Computed values

titanium carbide (TiC) (space group P6$_{3}$/mmc)
functional: MS-B86bl
density of states within about 0.2 eV of the Fermi level: 0.248 states/eV per atom
mean Fermi velocity: 4.439 10⁵ m/s
energy relative to the rocksalt structure: 440.8 meV/atom

AlAsInP (space group I4$_{1}$md)
functional: DFT-LDA
density of states within about 0.2 eV of the Fermi level: 0.399 states/eV per atom

Ge$_{3}$In$_{2}$Mg$_{3}$ (space group Immm), lattice fixed to that of Mg$_{3}$In$_{2}$Sn$_{3}$
functional: r2SCAN meta-GGA
remark: doubtful: a control may not isolate what it is meant to, or may not be quite as described
density of states within about 0.2 eV of the Fermi level: 0.467 states/eV per atom

AlFeSi$_{2}$ (space group Cmcm), +4.5% strain along [001], no Poisson relaxation
functional: DFT-LDA
density of states within about 0.2 eV of the Fermi level: 0.393 states/eV per atom

CoIrNiTa (space group Pmmm)
functional: HSE06 hybrid DFT
density of states within about 0.2 eV of the Fermi level: 0.225 states/eV per atom
spin polarisation near the Fermi level: 26.29 %
largest spin moment on one atom: 1.516 μB

Nb6C3N (space group R3)
functional: HSE06 hybrid DFT
density of states within about 0.2 eV of the Fermi level: 0.385 states/eV per atom

Al$_{3}$Co$_{2}$Ti$_{3}$ (space group P$\bar{6}$2m)
functional: vdW-DF3-opt2
density of states within about 0.2 eV of the Fermi level: 0.522 states/eV per atom

A15 Zr3Au (space group Pm-3n), -3% biaxial strain in the (110) plane, other dimensions held
functional: DFT (PBEsol)
density of states within about 0.2 eV of the Fermi level: 1.030 states/eV per atom
energy relative to the unstrained cell: 36.19 meV/atom
mean in-plane stress, positive in tension: -10.30 GPa

CrCu$_{2}$ (space group I4/mmm)
functional: optB88-vdW
remark: not the ground state; doubtful
density of states within about 0.2 eV of the Fermi level: 0.871 states/eV per atom
mean Fermi velocity: 3.348 10⁵ m/s

CuIn$_{4}$Pd$_{5}$ (space group P4/mmm)
functional: SG4
density of states within about 0.2 eV of the Fermi level: 0.381 states/eV per atom

Co$_{3}$FePt (space group P2$_{1}$/m), at 8 GPa
functional: HSE06 hybrid DFT
density of states within about 0.2 eV of the Fermi level: 0.260 states/eV per atom
spin polarisation near the Fermi level: -31.73 %
largest spin moment on one atom: 3.382 μB

AlFeSn (space group I4mm), (001) biaxial strain, ε = +2.25%
functional: DFT-LDA
density of states within about 0.2 eV of the Fermi level: 0.344 states/eV per atom
mean Fermi velocity: 3.797 10⁵ m/s
spin polarisation near the Fermi level: 16.54 %
largest spin moment on one atom: 1.059 μB
magnetocrystalline anisotropy (positive for an easy axis): 0.031 meV/atom
magnetocrystalline anisotropy per volume (positive for an easy axis): 0.329 MJ/m³

AgCa$_{4}$N$_{2}$Ti (space group Amm2), lattice fixed to that of Ca$_{4}$AgSnN$_{2}$
functional: DFT (PBEsol)
density of states within about 0.2 eV of the Fermi level: 0.533 states/eV per atom
spin polarisation near the Fermi level: 39.95 %
largest spin moment on one atom: 1.667 μB

AgCoCu$_{2}$ (space group Pmm2)
functional: DFT (PBEsol)
density of states within about 0.2 eV of the Fermi level: 0.684 states/eV per atom
spin polarisation near the Fermi level: -51.37 %
largest spin moment on one atom: 1.687 μB

CuGaMg$_{4}$ (space group I422), at 4 GPa
functional: DFT (PBEsol)
density of states within about 0.2 eV of the Fermi level: 0.369 states/eV per atom

Ni2AgSn (space group Amm2)
functional: vdW-DF-cx
density of states within about 0.2 eV of the Fermi level: 0.681 states/eV per atom

CdOZr$_{3}$ (space group Cmcm)
functional: r2SCAN meta-GGA
density of states within about 0.2 eV of the Fermi level: 0.561 states/eV per atom
shear modulus (Hill average): 70.08 GPa
Young's modulus (Hill average): 178.4 GPa
Poisson's ratio (Hill average): 0.273
longitudinal speed of sound in a polycrystal: 5.533 km/s
transverse speed of sound in a polycrystal: 3.093 km/s

CoFeIr$_{2}$ (space group Pmmn)
functional: WC
density of states within about 0.2 eV of the Fermi level: 1.268 states/eV per atom
spin polarisation near the Fermi level: 25.28 %
largest spin moment on one atom: 1.851 μB

Mo$_{2}$RuTi$_{2}$ (space group I4/mmm), uniaxially strained by +1.2% along [100]
functional: r2SCAN meta-GGA
density of states within about 0.2 eV of the Fermi level: 0.480 states/eV per atom
energy relative to the unstrained cell: 2.191 meV/atom
uniaxial stress, positive in tension: 4.346 GPa

O$_{6}$Sr$_{2}$TaZr (space group R$\bar{3}$), lattice fixed to that of Ca$_{2}$TaZrO$_{6}$
functional: r2SCAN meta-GGA
density of states within about 0.2 eV of the Fermi level: 0.201 states/eV per atom

Cs$_{3}$FO$_{4}$ (space group I4/mmm)
functional: TPSS
density of states within about 0.2 eV of the Fermi level: 1.605 states/eV per atom

CdGeNSr$_{2}$ (space group P2$_{1}$/m), lattice fixed to that of Sr$_{2}$ZnGeN
functional: r2SCAN meta-GGA
density of states within about 0.2 eV of the Fermi level: 0.412 states/eV per atom
shear modulus (Hill average): 28.23 GPa
Young's modulus (Hill average): 74.10 GPa
Poisson's ratio (Hill average): 0.312
longitudinal speed of sound in a polycrystal: 4.399 km/s
transverse speed of sound in a polycrystal: 2.298 km/s

Al$_{5}$AuMoW (space group Pmm2)
functional: WC
density of states within about 0.2 eV of the Fermi level: 0.196 states/eV per atom

Ge$_{2}$Mn$_{2}$Tm (space group I4/mmm), (110) biaxial strain, ε = -3%
functional: HSE03
density of states within about 0.2 eV of the Fermi level: 0.349 states/eV per atom
spin polarisation near the Fermi level: -13.72 %
largest spin moment on one atom: 3.438 μB
expt.: unstrained Ge2Mn2Tm (I4/mmm): ordered moment = 6.63 μB (polycrystal, for Tm, 2 K, neutron powder diffraction)